DFT results

tetragonal KVNiAs₂ in I-4m2
functional: DFT-PBE
atomic volume: 21.4 Å³ per atom

orthorhombic MnNi₂ in Pnma
functional: DFT-r2SCAN
atomic volume: 11.6 Å³ per atom

TlTaS3 in P63mc
functional: DFT-HSE06
atomic volume: 25.9 Å³ per atom
experimental value: TlTaS3 (Pnma): volume 22.97 Å³/atom (diffraction)

K2Mn2(SeO3)3 in R3m
functional: r²SCAN+U
atomic volume: 15.3 Å³ per atom

hexagonal CaNi₃Al₂ in P6/mmm
functional: DFT-r2SCAN
atomic volume: 14.9 Å³ per atom

trigonal silver(I) iodide in P-3m1
functional: r²SCAN+rVV10
atomic volume: 31.9 Å³ per atom
experimental value: AgI (P6mm): volume 34.45 Å³/atom (diffraction)

rhombohedral Li₂AgCuF₆ in R-3
functional: DFT-HSE06
atomic volume: 12.6 Å³ per atom

monoclinic vanadium dioxide in C2/m
functional: r²SCAN+U
atomic volume: 13.7 Å³ per atom
experimental value: VO2 (P21/c): volume 9.79 Å³/atom (diffraction)

monoclinic Mn₃S₃·2H₂O in C2
functional: r²SCAN+rVV10
atomic volume: 12.7 Å³ per atom

rhombohedral Pt₄B₃ in R3m
functional: DFT-r2SCAN
atomic volume: 12.3 Å³ per atom

tetragonal NaMnP in P4/nmm
functional: DFT-r2SCAN
atomic volume: 19.5 Å³ per atom

hexagonal TiPd₂Zn in P6₃/mmc
functional: DFT-r2SCAN
atomic volume: 15.7 Å³ per atom